Calculated properties

HSE06@PBE run on sodium bismuth disulfide [R3̄m, no. 166] finished: calculated direct gap Eg,dir = 2.252 eV; vs measured: NaBiS2 (alloy, Fm-3m): band gap = 1.4 eV (nanostructure, optical absorption)
DFT (PBE) run on LaOCl, sheet finished: calculated direct gap Eg,dir = 4.683 eV
DFT (PBE) run on Pt2S3Se [P3m1], at 1 GPa finished: calculated direct gap Eg,dir = 0.806 eV
HSE06 hybrid DFT run on Ge₃Si₅ [R3m, no. 160] finished: calculated direct gap Eg,dir = 1.702 eV
HSE03 run on Pb2HfTiO6 [Fm-3m], +2.4% uniaxial strain along [110] finished: calculated direct gap Eg,dir = 3.233 eV
DFT-LDA run on MoSSe [P6₃mc, no. 186] finished: calculated direct gap Eg,dir = 1.652 eV
GLLB-SC run on AlGaN₂ [Pmn2₁, no. 31], (100)-plane biaxial strain: -1.5% finished: calculated direct gap Eg,dir = 4.879 eV
HSEsol run on InScO3 [P63/mmc], on the lattice of InGaO3 finished: calculated direct gap Eg,dir = 4.559 eV
HSE06@PBE run on molybdic oxide [Pna2₁, no. 33], [001], [010] shear strain component = +2.25% finished: calculated direct gap Eg,dir = 3.236 eV; vs measured: MoO3 (orthorhombic alpha-MoO3, Pnma): smallest direct gap = 3.2 eV (nanostructure, diffuse reflectance spectroscopy)
HSE06 hybrid DFT run on Ag₃I₄Li [C2/m, no. 12] finished: calculated direct gap Eg,dir = 2.474 eV
HSE06 hybrid DFT run on O₂PbZn [P2₁/m, no. 11] finished: calculated direct gap Eg,dir = 2.715 eV
HSE06 hybrid DFT run on rock-salt lead(II) telluride [Fm3̄m, no. 225] finished: calculated direct gap Eg,dir = 1.117 eV; vs measured: smallest direct gap = 0.32 eV (rocksalt, 300 K)
r2SCAN meta-GGA run on hexagonal LiO [P63/mmc] finished: calculated direct gap Eg,dir = 2.711 eV; vs measured: optical gap = 3.0 eV (powder, 295 K, UV/Vis diffuse reflectance)
GW (G₀W₀@PBE) run on Al₄AsP₃ [P4̄3m, no. 215] finished: calculated direct gap Eg,dir = 1.962 eV
DFT (PBEsol) run on Ga₂S₂Te [I4₁md, no. 109], pressurized to 1 GPa finished: calculated direct gap Eg,dir = 2.055 eV
PBE0@PBE run on InGaAlP3 [Imm2], -1% biaxial strain in the (001) plane finished: calculated direct gap Eg,dir = 2.836 eV
DFT-LDA run on MoSTe [R3m] finished: calculated direct gap Eg,dir = 1.231 eV
r2SCAN meta-GGA run on SiGeP2O [P21], +0.5% biaxial strain in the (010) plane finished: calculated direct gap Eg,dir = 1.774 eV
HSE06 hybrid DFT run on zinc germanium dinitride [R3m, no. 160] finished: calculated direct gap Eg,dir = 0.435 eV; vs measured: ZnGeN2 (Pna21): band gap = 3.3 eV (approximate value)
HSE06@PBE run on CdO₆SnZn₄ [R3, no. 146] finished: calculated direct gap Eg,dir = 2.696 eV
DFT-LDA run on cubic cesium lead trifluoride finished: calculated direct gap Eg,dir = 2.220 eV
r2SCAN meta-GGA run on AsB₄P₂Sb [Pmm2, no. 25], ε_[001] = -1%, uniaxial finished: calculated direct gap Eg,dir = 0.916 eV
HSE06 hybrid DFT run on anduoite (ruthenium diarsenide) finished: calculated direct gap Eg,dir = 1.417 eV
HSE06 hybrid DFT run on BrClP₂Zr₂, sheet, in-plane strain: +2%, biaxial (remark: doubtful: the step to a band edge, which was taken from another method's bands, may not hold here) finished: calculated direct gap Eg,dir = 1.729 eV
DFT (PBEsol) run on HfO2 [Pca21] finished: calculated direct gap Eg,dir = 4.484 eV; vs measured: HfO2 (monoclinic, P21/c): smallest direct gap = 5.61 eV (powder, 300 K, diffuse reflectance)
PBE0@PBE run on KLaTe₂ [R3̄m, no. 166], ε_[11̄00] = -2%, uniaxial finished: calculated direct gap Eg,dir = 3.400 eV
r²SCANh run on Hf₂O₉Pb₃Zr [Amm2, no. 38] finished: calculated direct gap Eg,dir = 4.005 eV
PBE+D2 run on Ti2N2ClBr [Pmm2], +0.75% biaxial strain in the (001) plane finished: calculated direct gap Eg,dir = 0.592 eV
PBE0 run on wurtzite boron monophosphide finished: calculated direct gap Eg,dir = 4.390 eV; vs measured: BP (F-43m): smallest direct gap = 4.25 eV (film, photo- and electroreflectance)
r2SCAN meta-GGA run on GeO₈Zr₃ [Pmmm, no. 47], at the lattice parameters of Zr₃NbO₈ finished: calculated direct gap Eg,dir = 1.522 eV
DFT (PBEsol) run on GeHf₂O₆ [C2, no. 5], (100)-plane biaxial strain: +3.6% finished: calculated direct gap Eg,dir = 4.349 eV
DFT (PBE) run on Cl₄La₃O₄Sc [I4mm, no. 107] finished: calculated direct gap Eg,dir = 4.120 eV